First-principles data

Ta3P5 in Cmcm, +1.5% biaxial strain parallel to (010) by HISS+SOC -> mean density of states in a window of roughly ±0.4 eV centred on EF 0.386 states/eV per atom, strain energy 5.441 meV atom⁻¹, mean in-plane stress σ∥ (positive = tensile) 2.891 GPa
ReAlPb in I4mm by PET-OMat-S (machine-learned potential) -> heat of formation 0.39 eV per atom
YAuSTe in R-3m by HSE12 -> conduction-band effective mass 0.49 m0
W2Nb2Si7Ge in I4mm by DFT-HSE06 -> atomic volume 14.1 Å³ per atom
Mg2PdO4 in Cmmm by M06-SX -> calculated lowest direct band-gap energy E_dir 4.117 eV
VCuGa2 in P4/mmm by DFT-r2SCAN -> heat of formation -0.21 eV per atom
CaMg2CdO4 in Cmmm, -3% biaxial strain in the (001) plane by PET-OMat-S (machine-learned potential) -> atomic volume 11.6 Å³ per atom
t-HfO2, -1.5% biaxial strain parallel to (110) by B1WC -> calculated lowest direct band-gap energy E_dir 6.134 eV; vs experiment: unstrained HfO2 (monoclinic, P21/c): smallest direct gap = 5.61 eV (powder, 300 K, diffuse reflectance)